formula  space group  system  method  remark  result  observed
NiAs-type PtSn  P63/mmc  -  LDA  -  cell volume per atom 19.8 Å3/atom  volume = 19.78 Å³/atom (diffraction)
MoSiC$_{2}$  No. 115  -  PET-OMAD-S (machine-learned potential)  -  cell volume per atom 11.5 Å3/atom  -
L10 titanium aluminide  -  -2.4% uniaxial deformation along [110], cell otherwise fixed  GGA-PBE  -  DOS within ~0.2 eV of E$_{F}$ 0.889 states/eV per atom; ⟨v$_{F}$⟩ 3.757 10⁵ m/s  -
NbHf$_{2}$CN$_{2}$  No. 156  -  GGA-PBE  doubtful: it includes the strain energy of another functional's geometry  ΔH$_{f}$ -1.31 eV/atom  -
Al$_{3}$Ag  No. 194  -  GGA-PBE  -  DOS within ~0.2 eV of E$_{F}$ 0.435 states/eV per atom  -
GaB$_{2}$N$_{2}$P  No. 119  (001) in-plane biaxial strain of +2.4%  GGA-PBEsol  -  directionally averaged hole effective mass (harmonic mean) 0.350 m_e; G$_{VRH}$ 151.5 GPa; VRH Young's modulus 358.5 GPa; C$_{11}$ 397.4 GPa; C$_{12}$ 29.07 GPa  -
rock-salt YAs  Fm-3m  -  GGA-PBEsol  doubtful: differences from other cells or methods may come from unequal k-meshes, smearings or other settings  mean linear expansion coefficient α at room temperature 10.09 ppm/K; Grüneisen parameter at room temperature 1.514  -
zinc-blende CdSe  F-43m  at 2 GPa  GGA-PBEsol  -  B$_{0}$ 61 GPa  CdSe (wurtzite, P63mc) at ambient pressure: bulk modulus = 53 GPa
MgCdSe2  P3m1  -  MS2  -  directionally averaged hole effective mass (harmonic mean) 0.410 m_e  -
AlB2-type hafnium diboride  No. 191  -  GGA-PBEsol  doubtful  electron-phonon resistivity at 300 K 4.7 uOhm cm  resistivity = 10 μΩ cm
Ti$_{3}$ZrO$_{8}$  No. 21  -  GGA-PBEsol  -  calculated band gap 2.24 eV  -
rock-salt HfC  Fm-3m  -  GGA-PBEsol  -  cell volume per atom 12.2 Å3/atom  -
gallium-I  -  under an applied pressure of 20 GPa  MACE-MPA-0 (machine-learned potential)  doubtful: it relaxed to a cell whose proportions differ from the given one's by over 8%; without LO-TO splitting  maximum zone-center phonon frequency (no LO-TO splitting) 316 cm^-1  Ga (Cmce) at ambient pressure: highest zone-centre phonon = 246 cm⁻¹ (Raman scattering)
hcp titanium  -  under an applied pressure of 1.5 GPa  GGA-PBEsol  -  DOS within ~0.2 eV of E$_{F}$ 1.047 states/eV per atom; ⟨v$_{F}$⟩ 2.617 10⁵ m/s; Drude plasma energy ħω_p averaged over directions 3.990 eV; in-plane Drude plasma frequency 3.956 eV; Drude ħω_p (c-axis component) 4.056 eV; orientationally averaged ρλ figure of merit 11.24 10⁻¹⁶ Ω m²  Ti (P63/mmc) at ambient pressure: plasma energy = 2.52 eV (Drude fit by eye to infrared optical constants)
tetragonal platinum monosulfide  -  under an applied pressure of 8 GPa  PW91  -  cell volume per atom 18.1 Å3/atom  PtS (P42/mmc) at ambient pressure: volume = 18.36 Å³/atom (diffraction)
zinc-blende SiGe  No. 216  +1% (001) biaxial strain, out-of-plane dimension fixed  GGA-PBEsol  -  average nearest-neighbor distance 2.414 angstrom; shortest bond length from Ge to its first coordination sphere 2.414 angstrom; longest center-to-vertex distance in the Ge coordination polyhedron 2.414 angstrom  -
B2 ZnY  -  -1.5% uniaxial strain parallel to [001]  GGA-PBEsol  -  electron-phonon resistivity at 300 K 67.2 uOhm cm  unstrained ZnY (β' (ordered beta-brass type), Pm-3m): resistivity = 30 μΩ cm (single crystal, 298 K, approximate value)
SiTi$_{3}$N$_{2}$  No. 38  -  PET-OMat-S (machine-learned potential)  -  cell volume per atom 13.7 Å3/atom  -
fluorite calcium fluoride  -  -  GGA-PBEsol  -  softest optical mode frequency at q = 0 (negative if unstable) 252.9 cm^-1; average lattice thermal conductivity at room temperature 9.393 W m-1 K-1; Tr(κ$_{L}$)/3 at room temperature with zero isotopic mass variance 9.439 W m-1 K-1  thermal conductivity = 9.71 W/(m K) (fluorite)
chalcopyrite silver aluminium telluride  -  -  GGA-PBEsol  -  C$_{33}$ 62.70 GPa; C$_{44}$ 23.80 GPa; Hill-averaged Poisson ratio 0.343; longitudinal acoustic velocity (polycrystalline average) 3.687 km s⁻¹; polycrystalline shear wave velocity 1.803 km s⁻¹; Debye temperature from elastic constants 194.2 K  -
TiSiC$_{2}$  No. 115  -  GGA-PBEsol  -  calculated band gap 0.36 eV  -
NbHfCN  No. 156  -  GGA-PBEsol  -  cell volume per atom 11.2 Å3/atom  -
face-centered cubic lithium metal  -  (110) in-plane biaxial strain of +2.4%  GGA-PBEsol  -  electron-phonon resistivity at 300 K 9.2 uOhm cm  unstrained Li (Im-3m): resistivity = 9.47 μΩ cm (298 K)
3C-SiC  F-43m  -1% uniaxial strain along [001]  PBEsol on HSE06 bands+SOC  -  isotropic average of the electron mobility at room temperature 2652 cm²/(V s); electron mobility along the stress direction at room temperature 1007 cm²/(V s); electron mobility μ$_{e}$ at room temperature averaged over directions normal to the stress axis 3474 cm²/(V s); p-type carrier mobility at room temperature (orientational average) 245.9 cm²/(V s); μ$_{h}$ along the stress axis at room temperature 251.8 cm²/(V s); average μ$_{h}$ normal to the stress axis at room temperature 242.9 cm²/(V s)  unstrained SiC (3C, F-43m): hole mobility = 0.004 m²/(V s) (300 K); unstrained SiC (β, F-43m): electron mobility = 0.1 m²/(V s), or 1000 cm²/(V s) (300 K, intrinsic)
Ni2AgGe  Fm-3m  -  r²SCAN  -  DOS within ~0.2 eV of E$_{F}$ 0.555 states/eV per atom; ⟨v$_{F}$⟩ 5.963 10⁵ m/s  -
OsAs2  Pnnm  on the lattice of FeAs2  HSE06  -  calculated band gap 1.42 eV  unstrained OsAs2 (Pnnm): optical gap = 0.9 eV (298 K, diffuse reflectance)
α-lithium aluminum oxide  No. 166  under an applied pressure of 4.5 GPa  GGA-PBEsol  without LO-TO splitting  maximum zone-center phonon frequency (no LO-TO splitting) 728 cm^-1  -
MoHfN$_{2}$  No. 187  -  GGA-PBEsol  -  DOS within ~0.2 eV of E$_{F}$ 0.609 states/eV per atom; ⟨v$_{F}$⟩ 2.925 10⁵ m/s; G$_{VRH}$ 132.7 GPa; VRH Young's modulus 348.6 GPa; C$_{11}$ 503.3 GPa; C$_{12}$ 202.9 GPa  -
Nowotny–Juza lithium zinc arsenide  -  under an applied pressure of 16 GPa  GGA-PBEsol  -  softest optical mode frequency at q = 0 (negative if unstable) 243.8 cm^-1; average lattice thermal conductivity at room temperature 19.72 W m-1 K-1; Tr(κ$_{L}$)/3 at room temperature with zero isotopic mass variance 20.35 W m-1 K-1  -
ZnLi$_{2}$Ge  No. 216  -  GGA-PBEsol  -  G$_{VRH}$ 44.02 GPa; VRH Young's modulus 104.1 GPa; C$_{11}$ 86.96 GPa; C$_{12}$ 38.56 GPa; C$_{44}$ 65.67 GPa; Hill-averaged Poisson ratio 0.183  -
InScN$_{2}$  No. 123  +3.6% [001]/[110] shear strain  GGA-PBEsol  -  calculated minimum direct band gap 0.830 eV  -
TaNbAg2  P4/mmm  -  GGA-PBEsol  -  C$_{33}$ 214.2 GPa; C$_{44}$ 95.54 GPa; Drude plasma energy ħω_p averaged over directions 7.003 eV; in-plane Drude plasma frequency 7.780 eV; Drude ħω_p (c-axis component) 5.106 eV; orientationally averaged ρλ figure of merit 6.750 10⁻¹⁶ Ω m²  -